DFT results

Formula & Symmetry & Case & lab value & Theory & Remark & Average volume per atom [Å3/atom] \\
\hline
GeAl2ZrO6 & P-3m1, #164 & - & - & DFT-PBEsol & - & 11.3 \\
Al2Pt2LaSc & P-3m1, #164 & at 8 GPa & - & r2SCAN+SOC & - & 18.8 \\
Al4W3Nb & Pm, #6 & - & - & HSE12+SOC & - & 15.5 \\
Mg3N2 & P63/mmc & -0.75% biaxial strain in the (0001) plane & - & SG4 & - & 12.4 \\
full-Heusler Co2MnGe & - & -0.8% uniaxial strain along [111] & - & MACE-MPA-0 (machine-learned potential) & - & 11.7 \\
AgCo2Ru & P3m1, #156 & - & - & OFR2 & - & 12.9 \\
Sn2Hf2O & P4/mmm, #123 & - & - & MACE-MPA-0 (machine-learned potential) & - & 20.2 \\
PdAuSb & P213, #198 & - & - & hybrid DFT (HSE06) & - & 20.7 \\
ErSi2 & I41/amd & - & - & DFT (r2SCAN) & doubtful: it relaxed to a cell whose proportions differ from the given one's by over 8% & 19.2 \\
Bi2ScSbS6 & P1, #1 & -1.2% uniaxial strain along [001] & - & DFT (r2SCAN) & - & 26.3 \\
FrLiHgTeSe & C2221 & - & - & r2SCAN+SOC & - & 32.4 \\
wurtzite gallium phosphide & P63mc, #186 & -1.5% biaxial strain in the (11-20) plane & unstrained GaP (F-43m): volume 20.24 Å³/atom (diffraction) & DFT (r2SCAN) & - & 19.8 \\